In experiments on AlN (P63mc), the band gap is 6.2 eV (wurtzite, 298 K). At the DD-RSH-CAM level, aluminum nitride (r²SCAN-relaxed geometry) shows a computed energy gap of 6.5 eV.
According to r²SCAN, Ba2BiInS5 (#36) has a computed minimum vertical gap between the valence and conduction bands of 2.22 eV.
Measurements on Dy (P63/mmc) find a = 3.59, c = 5.65 Å (293 K). According to SCAN, hcp dysprosium (#194) has a cell parameter a of 3.587 Å and a cell length c of 5.567 Å.
In experiments on Zn2Mo3O8 (P63mc), the smallest direct gap is 1.9 eV (single crystal, photoelectrochemical photocurrent spectrum). According to HSE, Zn2Mo3O8 (P63mc) (on the r2SCAN+U structure) has a computed minimum vertical gap between the valence and conduction bands of 2.92 eV.
In the lab, TlInSe2 (I4/mcm) shows a C11 of 42.11 GPa (single crystal, ultrasonic pulse-echo overlap), a C12 of 12.59 GPa (single crystal, ultrasonic pulse-echo overlap) and a C13 of 8.93 GPa (single crystal, ultrasonic pulse-echo overlap). According to HSE06+D3, tetragonal thallium indium diselenide has a modulus of elasticity in shear (isotropic) of 18.6 GPa, a tensile modulus (isotropic) of 47.1 GPa, a Poisson coefficient ν in the isotropic approximation of 0.266, a single-crystal elastic constant C11 of 54.7 GPa, a single-crystal elastic constant C12 of 18.1 GPa and a single-crystal elastic constant C13 of 18.6 GPa.
Measurements on Ba5Ta4O15 (P-3m1) find a = 5.789, c = 11.82 Å (298 K, powder X-ray diffraction). According to revPBE, Ba5Ta4O15 (P-3m1) has a cell parameter a of 5.879 Å and a cell length c of 12.067 Å.
Experiment gives SnGeS3 (P21/c) a band gap of 2.23 eV. At the B3LYP level, SnGeS3 (#14) (after r2SCAN+rVV10 structural relaxation) (remark: it relaxed far from the starting structure) shows a computed energy gap of 2.6 eV.
In experiments on BaMn2As2 (I4/mmm), the ordered moment is 3.9 μB (ThCr2Si2 type, for Mn). According to revPBE, barium manganese arsenide (#139) has a spin moment per Mn atom of 3.54 μB.